Calculated properties

compound	space group	case	theory	remark	result	experimental value
C<sub>7</sub>H<sub>13</sub>Cl<sub>2</sub>N	P2<sub>1</sub>2<sub>1</sub>2<sub>1</sub>	at 2 GPa	HISS	-	calculated smallest direct gap 7.353 eV	-
N3 P1 Si2	P2<sub>1</sub>	lattice fixed to that of Ge<sub>2</sub>PN<sub>3</sub>	GW (G0W0@HSE06)	-	calculated smallest direct gap 3.257 eV; optical transition energy (median) 7.061 eV	-
tetragonal calcium titanium oxide	I4/mcm	uniaxially strained by -2.25% along [001]	SCAN0	-	calculated smallest direct gap 4.914 eV	unstrained CaTiO3 (orthorhombic perovskite, Pnma): smallest direct gap = 3.5 eV (Gamma-Gamma, approximate)
Yb<sub>2</sub>O<sub>2</sub>S (ytterbium oxysulfide)	P-3m1	at 3 GPa	N12-SX	4f levels left out	calculated smallest direct gap 4.545 eV; hole effective mass (harmonic mean over directions) 0.846 m₀	-
C<sub>6</sub>H<sub>9</sub>N<sub>3</sub>S<sub>2</sub>	P2<sub>1</sub>	-	HSE06+D3(BJ)	-	calculated smallest direct gap 2.911 eV; hole effective mass (harmonic mean over directions) 3.123 m₀	-
Rb<sub>3</sub>AsS<sub>4</sub> (rubidium tetrathioarsenate)	I-43m	-	MN12-SX	-	calculated smallest direct gap 3.388 eV; hole effective mass (harmonic mean over directions) 1.865 m₀	-
Al1 Br2 I1	C2/m	-	DD-RSH-CAM	-	calculated smallest direct gap 5.044 eV	-
Mg2Sc2O5	P63/mmc	-	DFT-LDA	-	calculated smallest direct gap 3.357 eV	-
Rh1 Sn1 Te1	P2<sub>1</sub>/c	(010) biaxial strain, ε = -1.5%	HSE	-	calculated smallest direct gap 0.672 eV; strain-induced change in total energy 7.164 meV per atom; direction-averaged in-plane stress σ<sub>ip</sub> (positive for tension) -3.424 GPa	-
C<sub>12</sub>H<sub>14</sub>N<sub>4</sub>O<sub>6</sub>Zn	P-1	-	GW (G0W0@HSE06)	-	calculated smallest direct gap 5.902 eV	-
Cs3 F6 Rh1	C2/m	uniaxially strained by -2% along [010]	HSE	-	calculated smallest direct gap 4.693 eV	-
O8 P2 Zn3	P-1	uniaxially strained by -1.5% along [010]	GW (G0W0@r2SCAN)	-	calculated smallest direct gap 6.393 eV	-
AlLiSe2	I4/mcm	-	HSE	-	calculated smallest direct gap 3.747 eV	AlLiSe2 (Pna21): band gap = 3.6 eV (powder, optical band gap)
Au2I4BrCl	Pm	-	DSH	-	calculated smallest direct gap 2.010 eV	-
C4 F4 N4 S1 Se3 Sn4	Pm	(001) biaxial strain, ε = +1.5%	rev-vdW-DF2	-	calculated smallest direct gap 2.750 eV	-
Sc6 Sn1 Te10	R-3m	(0001) biaxial strain, ε = +3%	M08-HX	-	calculated smallest direct gap 3.579 eV	-
CdSnO<sub>3</sub> (cadmium metastannate)	R-3	at 10 GPa	vdW-DF2	-	calculated smallest direct gap 1.095 eV	CdSnO3 (ilmenite, R-3) at ambient pressure: band gap = 3.07 eV
Ge4 Mg4 S1 Se4 Te3	P1	-	GGA-PBEsol	-	calculated smallest direct gap 0.646 eV	-
ordered Mg<sub>0.5</sub>Hg<sub>0.5</sub>S	Cm	under biaxial strain of +2% in the (001) plane, other dimensions fixed	HSE	-	calculated smallest direct gap 1.962 eV; strain-induced change in total energy 7.678 meV per atom; direction-averaged in-plane stress σ<sub>ip</sub> (positive for tension) 2.459 GPa	-
C<sub>4</sub>H<sub>20</sub>Cl<sub>6</sub>Ir<sub>2</sub>O<sub>6</sub>	P-1	uniaxially strained by +1.5% along [100]	r2SCAN+rVV10+SOC	-	calculated smallest direct gap 2.373 eV	-
Ba2 Bi1 O9 Sc1 Sn2	Cmmm	lattice fixed to that of Ba<sub>2</sub>ScBiPb<sub>2</sub>O<sub>9</sub>	HSE	-	calculated smallest direct gap 3.421 eV; optical transition energy (median) 7.405 eV	-
wadsleyite (magnesium orthosilicate)	Imma	(001) biaxial strain, ε = +2.4%	HSE	-	calculated smallest direct gap 6.379 eV	unstrained Mg2SiO4 (forsterite, Pnma): band gap = 8.8 eV
1T-PtS2	P-3m1	-	DD-r2SCANH	-	calculated smallest direct gap 1.460 eV	-
carbon tetrabromide phase II	-	at 6 GPa	HSE06+D3(BJ)	-	calculated smallest direct gap 3.617 eV	-